compound & symmetry & case & theory & result & observed \\
\hline
Ge2 Sr1 Zn2 & I4/mmm, no. 139 & - & GGA-PBEsol & ρ 6.079 g/cm3; average distance from each atom to its closest neighbor 2.702 Å; lattice parameter along the a axis 4.353 Å; c lattice constant 10.48 Å; ⟨d⟩ from the Zn site to its 4 NNs 2.565 Å & a = 4.391, c = 10.632 Å (powder XRD) \\
Ba3 Ca1 & Pm$\bar{3}$m, no. 221 & - & GGA-PBEsol & ρ 3.461 g/cm3; average distance from each atom to its closest neighbor 4.249 Å; lattice parameter along the a axis 6.008 Å; ⟨d⟩ from the Ba site to its 12 NNs 4.249 Å & - \\
Al1 In3 & Pm$\bar{3}$m, no. 221 & - & GGA-PBEsol & ρ 6.554 g/cm3; average distance from each atom to its closest neighbor 3.216 Å; lattice parameter along the a axis 4.549 Å; mean bond length at the Al site for 12-fold coordination 3.216 Å; mean bond length at the In site for 12-fold coordination 3.216 Å & - \\
Ge2 Si2 Ti1 W1 & P4mm, no. 99 & - & GGA-PBEsol & ρ 8.336 g/cm3; average distance from each atom to its closest neighbor 2.658 Å; lattice parameter along the a axis 3.243 Å; c lattice constant 8.202 Å; ⟨d⟩ from the Ti site to its 10 NNs 2.692 Å & - \\
dhcp La & - & - & GGA-PBEsol & ρ 6.708 g/cm3; average distance from each atom to its closest neighbor 3.632 Å; lattice parameter along the a axis 3.668 Å; c lattice constant 11.80 Å; ⟨d⟩ from the La site to its 12 NNs 3.650 Å & density 6.15 g/cm³ (hexagonal), a = 3.762 Å (α, close-packed hexagonal, 298 K) \\
Ag2 Au1 Ge1 & F$\bar{4}$3m, no. 216 & - & r2SCAN meta-GGA & ρ 11.42 g/cm3; average distance from each atom to its closest neighbor 2.840 Å; lattice parameter along the a axis 6.559 Å; ⟨d⟩ from the Ag site to its 8 NNs 2.840 Å & - \\
C15 LaPt$_2$ & - & - & GGA-PBEsol & ρ 15.13 g/cm3; average distance from each atom to its closest neighbor 2.895 Å; lattice parameter along the a axis 7.744 Å; ⟨d⟩ from the La site to its 16 NNs 3.246 Å & a = 7.755 Å (diffraction) \\
bcc Na & - & ε$_{biax}$ = +0.5% in the (110) plane & GGA-PBEsol & ρ 1.047 g/cm3; lattice strain Δd/d$_0$ of the (110) planes -0.618 % & unstrained Na (β, bcc, Im-3m): density 0.97 g/cm³ (293 K) \\